First-principles data

formula	space group	system	theory	remark	result	expt.
monoclinic TiNbN2	P2/m	-0.8% biaxial strain in the (001) plane	PET-OMat-S (machine-learned potential)	-	energy relative to the unstrained cell 1.509 meV/atom; mean in-plane stress, positive in tension -2.954 GPa	-
alpha-Ga4GeO8	-	-	PBEsol	-	hole mass (harmonic mean over directions) 2.999 m_e	-
trigonal MgCdZnTe3	P3m1	-	MACE-MPA-0+D3(BJ) (machine-learned potential)	-	elastic constant C44 10.97 GPa; Poisson's ratio (Hill average) 0.362; longitudinal speed of sound in a polycrystal 3.525 km/s; transverse speed of sound in a polycrystal 1.639 km/s; elastic Debye temperature 172.7 K	-
orthorhombic CdGeO2Br2	Pmm2	at 1.5 GPa	LDA	-	volume 17.6 Å³ per atom	-
orthorhombic AgCuCd	Imma	+0.75% uniaxial strain along [001]	PET-OMat-S (machine-learned potential)	-	energy relative to the unstrained cell 0.103 meV/atom; uniaxial stress, positive in tension 0.252 GPa	-
trigonal Cd5HgSe2Te4	P3m1	-	Stillinger-Weber (force field)	-	volume 31.7 Å³ per atom	-
monoclinic Nb2Mo3	C2/m	-1% uniaxial strain along [100]	PBEsol	-	density of states within about 0.2 eV of the Fermi level 0.535 states/eV per atom; energy relative to the unstrained cell 1.062 meV/atom; uniaxial stress, positive in tension -2.301 GPa	-
cubic Cu3Ti4O12	Im-3	-	r2SCAN+rVV10	-	density of states within about 0.4 eV of the Fermi level 0.301 states/eV per atom	-
corundum-type indium oxide	-	-	PBE	doubtful: it includes the strain energy of another functional's geometry	formation energy -1.55 eV per atom	formation enthalpy -925.92 kJ/mol (α, 298 K)
monoclinic GeSi2C2Sn	Cm	-0.75% biaxial strain in the (100) plane	PBE	-	volume 15.3 Å³ per atom	-
tetragonal KGdIr2S6	P4/mmm	-	r²SCAN	doubtful	density of states within about 0.2 eV of the Fermi level 0.753 states/eV per atom; spin polarisation near the Fermi level 5.37 %	-
hexagonal zinc telluride	P63mc	-	PBEsol0	-	calculated band gap 3.03 eV	ZnTe (P63mc): band gap 2.3 eV (nanostructure, micro-photoluminescence of single nanowires at room temperature)
trigonal Zn2SSe	P3m1	+3% biaxial strain in the (11-20) plane, other dimensions held	HSE06@PBE	-	calculated band gap 2.09 eV	-
cubic magnesium oxide	Fm-3m	at 6 GPa	PET-OMat-S (machine-learned potential)	-	volume 9.3 Å³ per atom	MgO (Fm-3m) at ambient pressure: volume 9.34 Å³/atom (diffraction)
Ga5AlSb6	Cm	-	PBEsol	-	shortest distance from Al to its first shell of neighbours 2.661 Å; longest distance from Al to its first shell of neighbours 2.668 Å	-
trigonal SrMg2Sb2	P-3m1	-	PBE+D3(BJ)	-	electron effective mass 0.29 electron masses	-